formula & symmetry & experiment & method & volume [Å³ per atom] \\
\hline
KNO$_2$ & Imm2 & KNO2 (Cm): volume = 18.41 Å³/atom (diffraction) & AM05 & 18.7 \\
KGaSSe & C2/m & - & LDA & 24.5 \\